Calculated properties

r2SCAN run on FeSbO₄ (space group #65) finished: maximum local magnetic moment = 3.93 μ_B, saturation magnetization = 0.00 T, magnetic energy difference ΔE = E_other − E_FM (lowest-energy other order) = -49 meV per magnetic atom
r2SCAN run on CaCd₂Fe(SO₄)₄ (space group #6) (remark: the magnetic order is undecided) finished: maximum local magnetic moment = 3.47 μ_B, saturation magnetization = 0.16 T
r2SCAN+U run on Co3As2O6 (space group I-43m) finished: maximum local magnetic moment = 2.49 μ_B, saturation magnetization = 0.00 T, magnetic energy difference ΔE = E_other − E_FM (lowest-energy other order) = -24 meV per magnetic atom
r2SCAN run on CoRh₂Pt₂ (space group #123) (remark: the magnetic order is undecided) finished: maximum local magnetic moment = 2.25 μ_B, saturation magnetization = 0.00 T, unsigned degree of spin polarisation at E_F = 0.0 %, magnetic energy difference ΔE = E_other − E_FM (lowest-energy other order) = -2 meV per magnetic atom
r2SCAN run on HgFeF₅ (space group #71) finished: maximum local magnetic moment = 3.97 μ_B, saturation magnetization = 0.00 T, magnetic energy difference ΔE = E_other − E_FM (lowest-energy other order) = -83 meV per magnetic atom
r2SCAN+U run on Mn3F8 (space group C2/m) finished: maximum local magnetic moment = 4.18 μ_B, saturation magnetization = 0.00 T
r2SCAN run on Cs2Fe2O3Se (space group R-3c) finished: maximum local magnetic moment = 3.38 μ_B, saturation magnetization = 0.00 T, magnetic energy difference ΔE = E_other − E_FM (lowest-energy other order) = -521 meV per magnetic atom
r2SCAN+rVV10 run on Ca₄Ni₃C₁₈ (space group #164) (remark: the magnetic order is undecided) finished: maximum local magnetic moment = 0.53 μ_B, saturation magnetization = 0.03 T, unsigned degree of spin polarisation at E_F = 14 %
r2SCAN+rVV10 run on PtI₄ (space group #43) (remark: the magnetic order is undecided) finished: maximum local magnetic moment = 0.10 μ_B, saturation magnetization = 0.03 T, unsigned degree of spin polarisation at E_F = 28 %, magnetic energy difference ΔE = E_other − E_FM (lowest-energy other order) = 2 meV per magnetic atom
r2SCAN run on NaMnMoN₃ (space group #9) finished: maximum local magnetic moment = 3.64 μ_B, saturation magnetization = 0.00 T, magnetic energy difference ΔE = E_other − E_FM (lowest-energy other order) = -110 meV per magnetic atom
PBE run on inverse spinel NiCo₂O₄ (space group #74) finished: maximum local magnetic moment = 1.35 μ_B, saturation magnetization = 0.00 T, unsigned degree of spin polarisation at E_F = 0.0 %, magnetic energy difference ΔE = E_other − E_FM (lowest-energy other order) = -21 meV per magnetic atom [lab value: NiCo2O4 (spinel, Fd-3m): saturation moment per atom 0.179 μB]
PBE+U run on PbNiO₃ (space group #62) finished: maximum local magnetic moment = 1.68 μ_B, saturation magnetization = 0.00 T, magnetic energy difference ΔE = E_other − E_FM (lowest-energy other order) = -35 meV per magnetic atom
r2SCAN run on U₃As₂N₃ (space group #156) (remark: the magnetic order is undecided) finished: maximum local magnetic moment = 1.14 μ_B, saturation magnetization = 0.00 T, unsigned degree of spin polarisation at E_F = 0.0 %, magnetic energy difference ΔE = E_other − E_FM (lowest-energy other order) = -2 meV per magnetic atom
r2SCAN+U run on CdFeTeO6 (space group P312) finished: maximum local magnetic moment = 3.40 μ_B, saturation magnetization = 0.00 T, magnetic energy difference ΔE = E_other − E_FM (lowest-energy other order) = -5 meV per magnetic atom
r2SCAN+rVV10 run on KNi₂GeO₆ (space group #63) (remark: the magnetic order is undecided) finished: maximum local magnetic moment = 0.48 μ_B, saturation magnetization = 0.09 T, unsigned degree of spin polarisation at E_F = 100 %, magnetic energy difference ΔE = E_other − E_FM (lowest-energy other order) = 0.0 meV per magnetic atom
r2SCAN+U+rVV10 run on Cs2CrGeCl6 (space group I4/mmm) finished: maximum local magnetic moment = 3.47 μ_B, saturation magnetization = 0.00 T, magnetic energy difference ΔE = E_other − E_FM (lowest-energy other order) = -1 meV per magnetic atom
r2SCAN run on BaFe2Se3 (space group Amm2) finished: maximum local magnetic moment = 3.19 μ_B, saturation magnetization = 0.00 T, magnetic energy difference ΔE = E_other − E_FM (lowest-energy other order) = -175 meV per magnetic atom [lab value: BaFe2Se3 (Pnma): ordered moment 2.75 μB (for Fe, 5 K, neutron powder diffraction)]
r2SCAN run on LiCa₂FeN₂ (space group #136) finished: maximum local magnetic moment = 2.41 μ_B, saturation magnetization = 0.00 T, magnetic energy difference ΔE = E_other − E_FM (lowest-energy other order) = -1 meV per magnetic atom
r2SCAN+U run on Li3Ni4O8 (space group C2/m) finished: maximum local magnetic moment = 0.97 μ_B, magnetic energy difference ΔE = E_other − E_FM (lowest-energy other order) = -5 meV per magnetic atom
r2SCAN run on GdHfTeI5 (space group P1) finished: maximum local magnetic moment = 7.01 μ_B, saturation magnetization = 0.24 T, magnetic energy difference ΔE = E_other − E_FM (lowest-energy other order) = 0.0 meV per magnetic atom
PBE run on cryolite-type Na₃GdCl₆ (space group #14) finished: maximum local magnetic moment = 6.88 μ_B, saturation magnetization = 0.31 T, magnetic energy difference ΔE = E_other − E_FM (lowest-energy other order) = 0.0 meV per magnetic atom
r2SCAN run on NaMn₂Br₆ (space group #5) finished: maximum local magnetic moment = 4.28 μ_B, saturation magnetization = 0.44 T, unsigned degree of spin polarisation at E_F = 100 %, magnetic energy difference ΔE = E_other − E_FM (lowest-energy other order) = 24 meV per magnetic atom
r2SCAN+U run on CoMn₂HF₅ (space group #10) (remark: the magnetic order is undecided) finished: maximum local magnetic moment = 4.24 μ_B, saturation magnetization = 0.74 T, magnetic energy difference ΔE = E_other − E_FM (lowest-energy other order) = -29 meV per magnetic atom
r2SCAN run on RuReO₄ (space group #12) finished: maximum local magnetic moment = 0.54 μ_B, saturation magnetization = 0.14 T, unsigned degree of spin polarisation at E_F = 54 %, magnetic energy difference ΔE = E_other − E_FM (lowest-energy other order) = 13.1 meV per magnetic atom
r2SCAN run on K4FeTe3O12 (space group R3m) finished: maximum local magnetic moment = 3.94 μ_B, saturation magnetization = 0.00 T, magnetic energy difference ΔE = E_other − E_FM (lowest-energy other order) = -33 meV per magnetic atom
r2SCAN+U run on CsCrSnCl₆ (space group #216) finished: maximum local magnetic moment = 2.84 μ_B, saturation magnetization = 0.00 T, magnetic energy difference ΔE = E_other − E_FM (lowest-energy other order) = -15 meV per magnetic atom
r2SCAN run on V₁₁Al₅ (space group #221) finished: maximum local magnetic moment = 1.88 μ_B, saturation magnetization = 0.00 T, unsigned degree of spin polarisation at E_F = 0.0 %
r2SCAN+U run on CsCrO₂ (space group #12) finished: maximum local magnetic moment = 2.30 μ_B, saturation magnetization = 0.00 T, magnetic energy difference ΔE = E_other − E_FM (lowest-energy other order) = -5.4 meV per magnetic atom
r2SCAN run on ScMnCo₂Si₂ (space group #31) finished: maximum local magnetic moment = 3.60 μ_B, saturation magnetization = 0.59 T, unsigned degree of spin polarisation at E_F = 54 %, magnetic energy difference ΔE = E_other − E_FM (lowest-energy other order) = 14 meV per magnetic atom
r2SCAN+rVV10 run on CdCl2-type CoCl₂ (space group #166) finished: maximum local magnetic moment = 2.60 μ_B, saturation magnetization = 0.00 T, magnetic energy difference ΔE = E_other − E_FM (lowest-energy other order) = -2 meV per magnetic atom [lab value: ordered moment 3.1 μB (rhombohedral, for Co, neutron diffraction)]
PBE run on Ti3AuO (space group Pm-3m) finished: maximum local magnetic moment = 0.24 μ_B, saturation magnetization = 0.19 T, unsigned degree of spin polarisation at E_F = 9 %, magnetic energy difference ΔE = E_other − E_FM (lowest-energy other order) = 2 meV per magnetic atom
r2SCAN run on Gd₂Mg₂Ru (space group #139) (remark: the magnetic order is undecided) finished: maximum local magnetic moment = 7.14 μ_B, saturation magnetization = 1.39 T, unsigned degree of spin polarisation at E_F = 1 %, magnetic energy difference ΔE = E_other − E_FM (lowest-energy other order) = 0.0 meV per magnetic atom